Calculated properties

When TiO2 in Fd-3m is calculated with GFN1-xTB (tight binding), the mean atomic volume is 21.2 Å^3/atom. As measured, TiO2 (P42/mnm) has a volume of 10.41 Å³/atom (diffraction).
When AuSb4 in Ccce is calculated with revPBE+D3(BJ) (remark: doubtful), the density of electronic states g(E) within roughly 0.2 eV on either side of the Fermi level is 0.456 states/eV per atom.
We ran MACE-MPA-0+D3(BJ) (machine-learned potential) on α-BeCl2 (under biaxial strain of +2% in the (100) plane, other dimensions fixed) and found that its lowest q = 0 optical phonon frequency ν_opt (minus sign if imaginary) is 60.31 cm⁻¹.
When SrCaZr2O6 in P4/mmm is calculated with PW91 (remark: doubtful: it includes the strain energy of another functional's geometry), the formation enthalpy is -3.30 eV/atom.
When alumotantite (AlTaO4) (+0.8% isotropic strain within the (010) plane) is calculated with MACE-MPA-0 (machine-learned potential), the mean atomic volume is 10.4 Å^3/atom. Measurements on unstrained AlTaO4 (Pbcn) find a volume of 10.06 Å³/atom (diffraction).
When PtCoNiSi6 in I4mm is calculated with DFT-r2SCAN, the density of electronic states g(E) within roughly 0.2 eV on either side of the Fermi level is 0.133 states/eV per atom.
When perovskite-type RbNbO3 in Amm2 is calculated with HSE06@PBE, the theoretical energy band gap is 4.02 eV.
When Ag in Fm-3m is calculated with EAM (force field), the mean atomic volume is 17.1 Å^3/atom. As measured, it has a volume of 17.05 Å³/atom (293 K, diffraction).
We ran DFT-r2SCAN on Hf3Ru2CoAs3 in Amm2 and found that its density of electronic states g(E) within roughly 0.2 eV on either side of the Fermi level is 0.462 states/eV per atom.
When FeNi in R-3m is calculated with MEAM (force field), the mean atomic volume is 11.5 Å^3/atom. In experiments on FeNi (P4/mmm), the volume is 11.49 Å³/atom (diffraction).
We ran PET-OMAD-S (machine-learned potential) on WN in P63/mmc and found that its lowest q = 0 optical phonon frequency ν_opt (minus sign if imaginary) is 81.15 cm⁻¹.
We ran PET-OMAD-S (machine-learned potential) on cubic Rb3Bi (uniaxial strain ∥ [110]: +1.6%) and found that its mean atomic volume is 44.4 Å^3/atom.